DFT results

Task: estimate the r²SCAN result for a neutral vacant Si site (next to 4 Fe) in Sr4Fe3IrSi4 in P-4m2 (24-atom simulation cell).
Answer: density of states within about 0.4 eV of the Fermi level 0.683 states/eV per atom, spin polarisation near the Fermi level -15.77 %, net spin moment of the cell 12.09 μB and largest spin moment on one atom 2.642 μB

Task: estimate the r²SCAN result for the (100) surface of MgTi2Pt2 in P4/mbm (11.3 Å film).
Answer: work function 4.07 eV

Task: estimate the r²SCAN result for Cu substituting for Hg in zinc-blende HgSe in F-43m (1 in 16).
Answer: lattice constant a 6.136 Å, mean distance from the doped site to its 4 nearest neighbours 2.406 Å and change in volume per atom -2.679 %

Task: estimate the rVV10 result for a freestanding sheet of AgCrO3F in C2/m (2-layer).
Answer: mean electron mass 2.95 electron masses

Task: estimate the BLYP result for a neutral vacant Sc site (site 1 of 3) in Mg4Sc5Au in P4/mmm (40-atom supercell, referenced to the pure elements) (remark: doubtful: it includes the strain energy of another functional's geometry).
Answer: defect formation energy 0.97 eV

Task: estimate the r²SCAN result for the (001) surface of TiAs in P213 (7.5 Å film).
Answer: mean distance to the nearest neighbour 2.468 Å, distance between the film's outermost nuclei 5.618 Å and shortest distance between two atoms 2.395 Å

Q: What does SCAN+rVV10 give for Rh2PtAl in I-4m2?
A: The density of states within about 0.4 eV of the Fermi level is 0.922 states/eV per atom.

Task: estimate the r²SCAN result for a neutral vacant S site (next to 2 Sn and 1 Ti) in TiSn3S8 in R-3m (24-atom supercell, referenced to the pure elements).
Answer: defect formation energy 1.39 eV

Q: What does r2SCAN+SOC give for the (010) surface of Sn5BiSe6 in C2/m (12.4 Å film)?
A: The density of states within about 0.2 eV of the Fermi level is 0.274 states/eV per atom.

Q: What does PBEsol+DMFT give for Mg replacing Ag (5-fold site) in Ag2Cr2O7 in P-1 (1 out of 8)?
A: The largest lasting moment of a d shell in the paramagnet is 0.838 μB and the largest instantaneous moment of a d shell is 1.825 μB.

Q: What does HSE12s give for SrMg2P2(11-20) surface in P-3m1 (d_slab = 12.8 Å)?
A: The electron affinity is 2.41 eV.

Q: What does GGA-PBEsol give for Zr replacing Ti in a sheet of TiCl2 (1 out of 12)?
A: The electron affinity is 3.20 eV.

Task: estimate the r²SCAN result for EuCd2Sb2 in P-3m1.
Answer: net moment 1.40 μB per atom
In the lab, EuCd2Sb2 (P-3m1) shows a saturation moment per atom of 1.39 μB (trigonal layered, CaAl2Si2 type, single crystal, 1.8 K, SQUID magnetization).

Task: estimate the PET-OMat-S (machine-learned potential) result for the (100) surface of Zr2PtGe2 in P4/mbm (9.8 Å film).
Answer: surface energy 1.46 J/m²

Task: estimate the HSE result for Ni replacing Pt (9-fold site) in HfPtAl in P-62c (1 out of 12).
Answer: substitution energy 1.50 eV

Task: estimate the optB88-vdW result for a neutral Se vacancy in PdTeSe in P21/m (48-atom cell, from the pure elements) (remark: doubtful: it includes the strain energy of another functional's geometry).
Answer: defect formation energy 1.02 eV

Q: What does AM05 give for the neutral Rh self-interstitial in La6RhZn2 in P-62m (27-atom simulation cell)?
A: The density of states within about 0.4 eV of the Fermi level is 1.204 states/eV per atom.

Q: What does PBEsol+U give for Co replacing Cr in Tl2Cr2PbO8 in R-3m (1 out of 4)?
A: The net spin moment of the cell is 1 μB and the largest spin moment on one atom is 0.362 μB.

Q: What does EAM (force field) give for Ta2WMo2(010) surface in Fmm2 (d_slab = 6.8 Å)?
A: The surface energy is 2.21 J/m².

Q: What does EAM (force field) give for PtAuAg2 in P-6m2 (remark: without LO-TO splitting)?
A: The top optical phonon is 164 cm⁻¹.

Q: What does HISS give for a neutral H interstitial defect in PtAgCu3 in I4mm (25-atom simulation cell) (remark: doubtful)?
A: The density of states within about 0.4 eV of the Fermi level is 0.250 states/eV per atom.

Q: What does GGA-PBEsol give for Zn replacing Ge (next to 1 Ge, 4 Hf and 4 Ta) in Hf2Ta3Ge4 in P21/c (1 out of 16)?
A: The substitution energy is 0.42 eV.

Task: estimate the HSE result for the (100) surface of B19 TiPd in Pmma (11.3 Å film).
Answer: density of states within about 0.2 eV of the Fermi level 0.767 states/eV per atom

Task: estimate the GGA-PBEsol result for ScAuGa(11-20) surface in P63/mmc (d_slab = 8.8 Å).
Answer: surface energy 1.62 J/m²